Computed values

1. LaSc5Al2O12 (Cm): PBE direction-averaged hole mass mh (harmonic mean) 2.206 m_0
2. PbCrO4 (lead chromate) (Pnma): PBEsol ρ 5.928 g/cc, average nearest-neighbor distance 1.778 Å, cell length a 9.730 Å, b-axis lattice constant 7.383 Å, unit-cell edge length c 5.041 Å, ⟨d⟩ from the Pb site to its 6 NNs 2.553 Å [lab value: density = 6.21 g/cm³ (orthorhombic), a = 8.67, b = 5.59, c = 7.13 Å (diffraction, on the paper's own axes)]
3. ordered Sc0.25Ga0.25Al0.5N (Pm), biaxially strained by +4.5% in the (010) plane: r2SCAN (remark: without LO-TO splitting) highest-frequency Γ mode without LO–TO splitting 691 cm^-1
4. AlAsP2Sb2 (P3m1): PBE average volume per atom 31 Å³/atom
5. MoTa (Cmmm): PBEsol density of states within about 0.2 eV of the Fermi energy 0.676 states/eV per atom, average electron speed at the Fermi level 6.903 10⁵ m/s
6. InN4Sc2Y (Cm), uniaxial [100] strain of +1%: PET-OMAD-S (machine-learned potential) average volume per atom 12 Å³/atom
7. ordered AgBr0.5I0.5 (C2/m): PBE direction-averaged hole mass mh (harmonic mean) 0.543 m_0
8. ordered AlAs0.25P0.75 (P-43m): PBE (remark: without LO-TO splitting) highest-frequency Γ mode without LO–TO splitting 414 cm^-1
9. alpha-nickel(II) sulfide: PBEsol cell length a 3.406 Å, unit-cell edge length c 5.075 Å, ρ 5.912 g/cc, average nearest-neighbor distance 2.340 Å [lab value: a = 9.62 Å (β, hexagonal), density = 5.5 g/cm³ (NiAs type)]
10. GaGeLa (I41md): AM05 formation energy -0.8 eV/atom
11. ordered Hf0.25Zr0.25Ti0.5O2 (C222), biaxially strained by -1% in the (100) plane: r2SCAN strain energy 1.772 meV atom⁻¹, average in-plane normal stress (+ tensile, − compressive) -2.117 GPa
12. rock-salt LaSb (Fm-3m), +0.5% biaxial strain in the (001) plane: r2SCAN strain energy 0.774 meV atom⁻¹, average in-plane normal stress (+ tensile, − compressive) 0.697 GPa
13. AgCo (P-6m2), ferromagnetic (0001) sheets with alternating magnetization: PBEsol cell length a 2.668 Å, unit-cell edge length c 4.469 Å, ρ 10.05 g/cc, average nearest-neighbor distance 2.668 Å
14. CNTa4 (P-3): PBE+rVV10L density of states within about 0.4 eV of the Fermi energy 0.326 states/eV per atom
15. AlAsO4 (aluminum arsenate) (P3121): SevenNet-0+D3(BJ) (machine-learned potential) formation energy -2.0 eV/atom [lab value: formation enthalpy = -1431.1 kJ/mol, or -2.4721 eV/atom (298.15 K)]
16. Ag2HgSn (F-43m): PBEsol calculated electronic band gap 0.0 eV